Simulation summary

* AlIn5N6 (space group #146): PET-OMAD-S (machine-learned potential) bulk modulus 140 GPa
* Sb2O3 (space group #14): PET-OMat-S+D3(BJ) (machine-learned potential) volume 16.0 Å³ per atom; vs experimental value: Sb2O3 (Fd-3m): volume = 17.34 Å³/atom (diffraction)
* antiperovskite Sc3InN (space group #221), -2.4% uniaxial strain along [110]: HSE06 calculated band gap 0.00 eV
* LaAuZn2Ga (space group Imm2): PBEsol bulk modulus 91 GPa
* SrCu2Si2 (space group Fmmm): PBEsol lattice constant c 9.832 Å, density 5.330 g/cm³, mean distance to the nearest neighbour 2.564 Å, mean distance from Sr to its 16 nearest neighbours 3.195 Å
* Y2NiZnSi2 (space group #25): PBEsol (remark: without LO-TO splitting) highest zone-center phonon 377 cm⁻¹
* Li2TlGaS4 (space group I-4): PET-OMAD-S+D3(BJ) (machine-learned potential) bulk modulus 45 GPa
* Ba2ZnO2BrCl (space group #8): HSE06 mean distance from Cl to its 12 nearest neighbours 3.519 Å, mean distance from Br to its 12 nearest neighbours 3.534 Å
* Ti5ZnAl4 (space group #123): PET-MAD-S 1.6 (machine-learned potential) volume 15.9 Å³ per atom
* Ra2AuInO4 (space group P4/mmm), +1.5% biaxial strain in the (110) plane, other dimensions held: HSE06 calculated band gap 2.52 eV
* Mg3BN3 (space group #123), +1.6% biaxial strain in the (001) plane, other dimensions held: PBEsol (remark: doubtful: the gap is so narrow that the bands may be crossed or inverted) calculated band gap 0.10 eV
* Ta2AuMg (space group #123): PBEsol density of states within about 0.2 eV of the Fermi level 0.798 states/eV per atom, mean Fermi velocity 4.370 10⁵ m/s, shear modulus (Hill average) 41.14 GPa, Young's modulus (Hill average) 112.2 GPa, elastic constant C11 259.5 GPa, elastic constant C12 72.96 GPa
* SrPbO2 (space group #59): HSE06 calculated smallest direct gap 2.124 eV
* NaLi2V3O6 (space group #8): r2SCAN formation energy -2.47 eV per atom
* Y3PdAg2 (space group #123): PET-OMat-S (machine-learned potential) volume 23.3 Å³ per atom
* V2TiMoSi4 (space group Pm): PBEsol elastic Debye temperature 536.3 K
* ZnCN2 (space group #166): PET-OMat-S (machine-learned potential) formation energy -0.08 eV per atom
* La2RuGaSb (space group #123): MACE-MPA-0 (machine-learned potential) shear modulus (Hill average) 29.02 GPa, Young's modulus (Hill average) 75.34 GPa, elastic constant C11 96.94 GPa, elastic constant C12 45.16 GPa, elastic constant C13 25.35 GPa, elastic constant C33 185.8 GPa
* Hf2Ir (space group #139): HSE06 calculated band gap 0.00 eV
* marcasite-type RuAs2 (space group #58), +3% uniaxial strain along [001], other dimensions held: LDA energy relative to the unstrained cell 11.57 meV/atom, uniaxial stress, positive in tension 7.667 GPa
* alpha-TiCr2, +3% biaxial strain in the (001) plane, other dimensions held: HSEsol density of states within about 0.2 eV of the Fermi level 0.340 states/eV per atom, energy relative to the unstrained cell 34.75 meV/atom, mean in-plane stress, positive in tension 13.80 GPa
* HfV2TaC4 (space group #25): PET-OMAD-S (machine-learned potential) shear modulus (Hill average) 164.7 GPa, Young's modulus (Hill average) 410.8 GPa, Poisson's ratio (Hill average) 0.247, longitudinal speed of sound in a polycrystal 6.878 km/s, transverse speed of sound in a polycrystal 3.984 km/s, elastic Debye temperature 607.2 K
* RbNa2H3 (space group #71), +1.5% uniaxial strain along [001], other dimensions held: HSE06 calculated smallest direct gap 4.135 eV, energy relative to the unstrained cell 0.435 meV/atom, uniaxial stress, positive in tension 0.494 GPa
* ordered AlP0.5As0.5 (space group #156), -1.5% uniaxial strain along [0001]: SevenNet-0+D3(BJ) (machine-learned potential) energy relative to the unstrained cell 1.671 meV/atom, uniaxial stress, positive in tension -1.613 GPa